Simulation summary

Calculations on zinc-blende AlP in F-43m (+1% biaxial strain in the (001) plane) with PBE yield an E(ε) − E(0) of 1.595 meV/atom and an average in-plane stress (tensile positive) of 1.222 GPa.

Calculations on Fe₃Pt₂Re₃ in Amm2 (uniaxial [001] strain of -3%) with PBEsol yield a longest center-to-vertex distance in the Pt coordination polyhedron of 2.732 Å and a mean lateral strain ε_lat of 0.896 %.

With HSE06@PBE, we obtain for S₁₀Sn₄Zr in P3̄m1 (biaxially strained by +1.6% in the (0001) plane) a calculated minimum vertical band gap of 2.250 eV.

With PBEsol, we obtain for 2H-germanium a frequency of the lowest Γ-point optical mode (negative values denote imaginary frequencies) of 47.69 cm^-1.

In the lab, unstrained Cd2Se3Zn (alloy, P63mc) shows a band gap of 1.99 eV (295 K, photoluminescence). With PBE+D3, we obtain for Cd₂Se₃Zn in I4̄m2 (-3% (001) biaxial strain, out-of-plane dimension fixed) a calculated band-gap energy of 0.71 eV.

Calculations on Fe₆O₁₃Pb₄ in Fmm2 with r2SCAN yield a largest atomic spin magnetic moment of 3.950 Bohr magnetons.

As measured, unstrained Ni3Si (Pm-3m) has a band gap of 0 eV (metallic, no gap). With PBE, we obtain for Ni3Si in Pm-3m (+3.6% biaxial strain in the (111) plane) a calculated band-gap energy of 0.00 eV.

With r2SCAN, we obtain for CrRu₃Si₄ in R3 (remark: doubtful: it includes the strain energy of another functional's geometry) a heat of formation of -0.55 eV atom⁻¹.